Calculated properties

RbYBeF<sub>6</sub> [P2<sub>1</sub>/m, no. 11], temperature: 300 | Boltzmann equation in PET-MAD, on a structure that the potential relaxed and DFT didn't | directionally averaged lattice contribution to the thermal conductivity at room temperature (MLFF + BTE): 2.18 W m⁻¹ K⁻¹ | highest principal lattice thermal conductivity at room temperature from the Peierls–Boltzmann equation with a machine-learned force field: 2.86 W m⁻¹ K⁻¹ | lowest directional lattice thermal conductivity at room temperature from the Boltzmann transport equation with a machine-learning interatomic potential: 1.80 W m⁻¹ K⁻¹ | ratio of κ<sub>L</sub> along the most conductive direction to that along the least conductive at room temperature (Boltzmann transport, ML interatomic potential): 1.59 | directionally averaged lattice thermal conductivity κ<sub>L</sub> of the isotopically pure crystal at room temperature from the phonon BTE with an ML potential: 2.18 W m⁻¹ K⁻¹ | average phonon linewidth-to-frequency ratio at room temperature from the Boltzmann transport equation with a machine-learned interatomic potential: 3.6 %
Ca<sub>2</sub>SnS<sub>4</sub> [Ama2, no. 40] | r²SCAN | ε<sub>∞</sub> (r2SCAN): 5.24
K<sub>6</sub>YBi<sub>3</sub> [Imm2, no. 44] | r²SCAN+rVV10 | net magnetic moment μ: 0.00 μ_B/atom
2H-WSeS [P63mc] | HSE06 | calculated band gap E<sub>g</sub>: 1.49 eV; vs measured: WSeS (P3m1): optical gap = 1.84 eV (film, 1 layer, photoluminescence band centre)
RbSn(CO<sub>3</sub>)F [P3m1, no. 156] | PBE | cell volume per atom: 17.9 Å³/atom
Li2RhF [R-3m] | PBEsol | net magnetic moment μ: 0.00 μ_B/atom
Li2TiO3 [Imm2] | r²SCAN | cell volume per atom: 8.7 Å³/atom; vs measured: Li2TiO3 (C2/c): volume = 8.86 Å³/atom (diffraction)
SbTeI [Pnma, no. 62] | HSE06+D3 | calculated band gap E<sub>g</sub>: 1.39 eV; vs measured: SbTeI (phase not stated): optical gap = 1.25 eV (along c, light polarised E parallel to c)
LiPb3 [Pm-3m] | r²SCAN | heat of formation: -0.15 eV/atom
Zr2VRe3 [R-3m], wavelength: 633, thickness: 10 | r²SCAN, for the best-conducting or the mean polarisation | lowest plasmon energy for the most conductive or the average polarisation: 10.42 eV
LuBO<sub>3</sub> [P6<sub>3</sub>/mmc, no. 194] | r²SCAN | cell volume per atom: 14.2 Å³/atom; vs measured: LuBO3 (R-3c): volume = 11.31 Å³/atom (diffraction)
C15 CaPd2 [Fd-3m] | anisotropic Eliashberg theory in PBEsol | superconducting transition temperature from anisotropic Eliashberg theory: 0.0 K